First-principles data

Sc2InAlN4 (R-3m) by GGA-PBEsol (remark: without LO-TO splitting) -> highest phonon wavenumber at q = 0 (without LO–TO splitting) 672 cm-1
VMo (P4/mmm, #123), superlattice with 3/3 periodicity by HSE -> calculated energy band gap 0.00 eV
PtNi (R-3m, #166), +0.5% (11-20) biaxial strain by r²SCAN+rVV10 -> electronic density of states near the Fermi level (within about 0.2 eV) 0.617 states/eV per atom, mean Fermi velocity ⟨v_F⟩ 5.492 10⁵ m/s, spin polarization ratio near the Fermi energy -42.40 %, maximum atom-resolved spin moment 0.981 Bohr magnetons, E_strain 0.876 meV/atom, ⟨σ_∥⟩ (tension positive) 2.099 GPa; vs lab value: unstrained Ni0.5Pt0.5 (alloy, Fm-3m): ordered moment = 0.28 μB (for Ni, magnetic diffuse neutron scattering)
CuPS3 (P4_2/mnm, #136), +3.6% [001] uniaxial strain by r²SCAN -> a-axis length 5.218 Å, length of lattice vector c 15.44 Å, ρ 3.013 g/cm^3, avg. NN distance r_NN 2.101 Å, minimum first-shell coordination distance d_min of S 2.027 Å, longest center-to-vertex distance in the S coordination polyhedron 2.295 Å; vs lab value: unstrained CuPS3 (P42/mnm): a = 5.256, c = 15.066 Å (X-ray diffraction)
HfZr3STe7 (P3m1) by SCAN+rVV10 -> cell volume per atom 29.8 A^3/atom
CdZn5S4Te2 (Cm, #8) by r²SCAN -> lowest Γ-point phonon frequency excluding acoustic modes (imaginary reported as negative) 44.52 cm-1
BaWSe4 (I41/a) by r²SCAN (remark: without LO-TO splitting) -> highest phonon wavenumber at q = 0 (without LO–TO splitting) 320 cm-1
Ti3Co2Ir3 (P-62m, #189), -2.4% [0001] uniaxial strain by MS-PBEl -> electronic density of states near the Fermi level (within about 0.2 eV) 0.979 states/eV per atom
MgYPt2Al2 (P-3m1, #164) by r²SCAN -> electronic density of states near the Fermi level (within about 0.2 eV) 0.450 states/eV per atom, Drude plasma energy ħω_p averaged over directions 5.836 eV, ab-plane unscreened plasma frequency 5.959 eV, Drude ħω_p (c-axis component) 5.582 eV, directionally averaged resistivity–mean free path product 11.04 10⁻¹⁶ Ω m², ρλ perpendicular to the c-axis 10.80 10⁻¹⁶ Ω m²
ZrTi2SiO8 (Cmmm, #65) by PBEsol0 -> calculated E_g (direct) 4.218 eV
BeHg3S2Se2 (Fmm2), +2% biaxial strain in the (001) plane, other dimensions held by r²SCANh -> calculated energy band gap 1.01 eV
NiGa2Se4 (P-42m, #111) by r²SCAN -> cell volume per atom 23.6 A^3/atom